MACE-MPA-0 (machine-learned potential) run on Zn3Ga2O6 in R3m, +1% biaxial strain in the (0001) plane finished: total energy per atom referenced to zero strain = 1.971 meV atom⁻¹, average in-plane stress (tensile positive) = 2.672 GPa
DFT-PBE run on RuCoSi4 in P4/mmm finished: volume per atom = 13.9 Å³ per atom
GFN1-xTB (tight binding) run on ordered Sn0.25Si0.25Ge0.5 in P3m1, P3m1 order with 33% unlike pairs finished: configurational energy relative to the ordered P3m1 structure containing 17% unlike pairs = -12.12 meV atom⁻¹
MACE-MPA-0 (machine-learned potential) run on WSiC2 in P63mc, on the lattice of TiSiC2 (remark: without LO-TO splitting) finished: top zone-centre optical mode = 620 1/cm
PET-OMat-S (machine-learned potential) run on SnSi11 in P-4m2 finished: bulk modulus K = 80 GPa
DFT-PBEsol run on Ti3Mn3InSb in Amm2, +2.4% biaxial strain in the (001) plane (remark: doubtful) finished: theoretical band-gap energy = 0.00 eV
DFT-PBEsol run on Sc2InN3 in P-3m1 finished: Hill-averaged shear modulus GH = 124.9 GPa, VRH Young's modulus = 310.6 GPa, elastic constant C11 = 401.8 GPa, elastic constant C12 = 112.5 GPa, elastic constant C13 = 101.6 GPa
GLLB-SC run on ordered MoSe1.5Te0.5 in P-3m1 finished: theoretical band-gap energy = 0.74 eV; vs expt.: MoSe1.5Te0.5 (alloy, P63/mmc): optical gap 1.42 eV (1 layer, photoluminescence peak)
DFT-PBE run on GeSc2Te4 in Cmme finished: heat of formation = -0.81 eV per atom
DFT (LDA) run on wurtzite zinc sulphide in P63mc finished: volume per atom = 18.6 Å³ per atom; vs expt.: volume 19.81 Å³/atom (diffraction)
DFT-r2SCAN run on MnZnSb2O7 in C2, -0.8% uniaxial strain along [010] finished: largest local spin magnetic moment μ_spin = 4.537 μ_B, total energy per atom referenced to zero strain = 0.181 meV atom⁻¹, uniaxial tensile stress (negative in compression) = -0.212 GPa
DFT-PBEsol run on TmCd in Pm-3m, on the lattice of TmZn (remark: doubtful) finished: N(E) within ~0.2 eV of EF = 3.786 states/eV per atom